Computed values

- Ag₂HgGeS₃Te [Cm], bismuth substitutional on tellurium, 1-in-4 replacement: HSE calculated widest gap near the Fermi level 0.517 eV, calculated gap between filled and empty levels 0.517 eV, net spin moment of the cell 1 μB, largest spin moment on one atom 0.294 μB
- BaPb₂C₂O₆F₂ [R3̄m], indium substitutional on lead, 1-in-8 replacement: PBEsol+D3 calculated widest gap near the Fermi level 2.034 eV, calculated gap between filled and empty levels 0.571 eV
- Na2ZnGeO4 [Pc], neutral O interstitial, 32-atom cell: GGA-PBEsol calculated widest gap near the Fermi level 2.103 eV, calculated gap between filled and empty levels 2.103 eV
- double perovskite Sr₂AlTaO₆ [Fm3̄m]: GGA-PBEsol calculated widest gap near the Fermi level 3.651 eV, calculated gap between filled and empty levels 3.651 eV
- KBa2TlI6 [R3], neutral I vacancy (site 1 of 2), 30-atom cell: r2SCAN+D3(BJ) calculated widest gap near the Fermi level 2.762 eV, calculated gap between filled and empty levels 0.924 eV
- In4Al2P3As3 [Pmm2], Sn substituting for P (site 2 of 3), 1 in 6: HSE calculated widest gap near the Fermi level 0.743 eV, calculated gap between filled and empty levels 0.000 eV
- bridgmanite (MgSiO₃), sulfur substitutional on oxygen (4-fold site), 1-in-24 replacement: DD-PBE0 calculated widest gap near the Fermi level 7.378 eV, calculated gap between filled and empty levels 7.378 eV; vs measured: undoped MgSiO3 (enstatite, Pbca): band gap 8.8 eV (300 K, normal-incidence specular reflectance)
- VNbW₂O₁₀ [P4mm], neutral vacancy on the oxygen sublattice (next to 1 V and 1 W), 28-atom supercell: HISS (remark: doubtful) calculated widest gap near the Fermi level 1.371 eV
- CdHg₃S₄ [Pmn2₁]: HSE calculated widest gap near the Fermi level 0.874 eV, calculated gap between filled and empty levels 0.874 eV
- stannite-type Cu₂ZnGeS₄: LDA calculated widest gap near the Fermi level 0.425 eV, calculated gap between filled and empty levels 0.425 eV; vs measured: band gap 2.25 eV (stannite, 300 K, direct)
- La₂OSe₂ [Ibam]: r2SCANh calculated widest gap near the Fermi level 1.565 eV, calculated gap between filled and empty levels 1.565 eV
- AlSb, germanium substitutional on aluminum, 1-in-27 replacement: GGA-PBEsol calculated widest gap near the Fermi level 0.275 eV, calculated gap between filled and empty levels 0.000 eV; vs measured: undoped AlSb (F-43m): band gap 1.63 eV (300 K, bulk)
- chalcopyrite ZnSiAs₂ [I4̄2d], platinum substitutional on zinc, 1-in-10 replacement: DD-RSH-CAM+SOC calculated widest gap near the Fermi level 0.800 eV, calculated gap between filled and empty levels 0.800 eV; vs measured: undoped ZnSiAs2 (chalcopyrite, I-42d): band gap 1.7 eV (300 K, direct)
- Ge3Si13 [C2]: HSEsol calculated widest gap near the Fermi level 0.911 eV, calculated gap between filled and empty levels 0.911 eV
- Cd₂ZnS₂Se [P1], aluminum substitutional on cadmium (site 4 of 4), 1-in-8 replacement: HSE calculated widest gap near the Fermi level 1.786 eV, calculated gap between filled and empty levels 0.000 eV
- NaCdAs [F4̄3m]: HSE calculated widest gap near the Fermi level 0.303 eV, calculated gap between filled and empty levels 0.303 eV
- Ag₃AsO₄ [R3c], hydrogen substitutional on oxygen (1-fold site), 1-in-16 replacement: LDA calculated widest gap near the Fermi level 0.249 eV, calculated gap between filled and empty levels 0.000 eV; vs measured: undoped Ag3AsO4 (P-43n): band gap 1.55 eV (powder, diffuse reflectance)
- 3R-ScCuO₂: optPBE-vdW calculated widest gap near the Fermi level 2.317 eV, calculated gap between filled and empty levels 2.317 eV; vs measured: optical gap 3.88 eV (3-layer polytype, powder, UV-vis absorption spectra)
- Sc2TiO5 [Cmc21], Hf substituting for Sc (site 1 of 2), 1 in 12: DD-RSH-CAM (remark: doubtful) calculated widest gap near the Fermi level 3.346 eV
- In₃AlP₃As [Cm], neutral interstitial fluorine, 32-atom supercell: HSE calculated widest gap near the Fermi level 1.643 eV, calculated gap between filled and empty levels 0.000 eV
- spinel ZnGa₂O₄, vanadium substitutional on zinc, 1-in-4 replacement: r²SCAN (remark: doubtful: the moment doesn't fit the electron count, so bands are partly filled on this k-mesh) calculated widest gap near the Fermi level 2.507 eV, calculated gap between filled and empty levels 0.000 eV
- In₄GaAl₂As₇ [Cm], neutral vacancy on the arsenic sublattice (site 2 of 7), 42-atom supercell: GGA-PBEsol calculated widest gap near the Fermi level 0.547 eV, calculated gap between filled and empty levels 0.000 eV
- AgCd₂TlS₄ [I4̄2m], tellurium substitutional on sulfur, 1-in-16 replacement: DD-PBE0 (remark: doubtful) calculated widest gap near the Fermi level 0.939 eV
- YSc₅N₆ [P4/mmm], hafnium substitutional on scandium (site 2 of 3), 1-in-20 replacement: HSE calculated widest gap near the Fermi level 0.761 eV, calculated gap between filled and empty levels 0.000 eV
- Li₂BaCaP₂ [P3̄m1], neutral vacancy on the calcium sublattice, 54-atom supercell: r²SCAN calculated widest gap near the Fermi level 1.187 eV, calculated gap between filled and empty levels 0.000 eV
- KNaSn2Cl6 [R3]: GGA-PBEsol calculated widest gap near the Fermi level 2.521 eV, calculated gap between filled and empty levels 2.521 eV
- Fr₂AgBiI₆ [Fm3̄m]: r²SCAN calculated widest gap near the Fermi level 1.124 eV, calculated gap between filled and empty levels 1.124 eV
- ScGe₂TaO₈ [I4̄], neutral vacancy on the germanium sublattice (site 2 of 2), 24-atom supercell: r2SCAN+D3(BJ)-ATM (remark: doubtful) calculated widest gap near the Fermi level 2.285 eV
- Bi₃InO₆ [R3̄], arsenic substitutional on oxygen (4-fold site), 1-in-24 replacement: HSE calculated widest gap near the Fermi level 1.293 eV, calculated gap between filled and empty levels 1.203 eV, net spin moment of the cell 1 μB, largest spin moment on one atom 0.401 μB
- tetragonal YNbO₄, antimony substitutional on yttrium, 1-in-8 replacement: DD-r2SCANH (remark: doubtful: the cell's symmetry or starting geometry may have kept it from a lower structure) calculated widest gap near the Fermi level 4.969 eV, calculated gap between filled and empty levels 4.969 eV; vs measured: undoped YNbO4 (monoclinic fergusonite, C2/c): band gap 4.56 eV (powder, 300 K, diffuse reflectance)
- AgIn₂Te₃I [P1], neutral tellurium on the iodine site, 28-atom supercell: BEEF-vdW (remark: doubtful: the moment doesn't fit the electron count, so bands are partly filled on this k-mesh) calculated widest gap near the Fermi level 0.506 eV, calculated gap between filled and empty levels 0.000 eV
- K₂NaInI₄ [P2/m], neutral iodine on the indium site, 32-atom supercell: HSE calculated widest gap near the Fermi level 1.920 eV, calculated gap between filled and empty levels 1.698 eV